* Ta3CaSr2O9 [Cmmm]: LDA cell volume per atom 12.6 A^3/atom
* Pb3S2Se [I4/mmm]: LDA cell volume per atom 25.3 A^3/atom
* orthorhombic NaBF4: PBEsol cell volume per atom 12.2 A^3/atom [expt.: volume 12.11 Å³/atom (diffraction)]
* GeSi2N4 [Pm], (001) in-plane biaxial strain of -1.5%: GFN1-xTB (tight binding) cell volume per atom 11.6 A^3/atom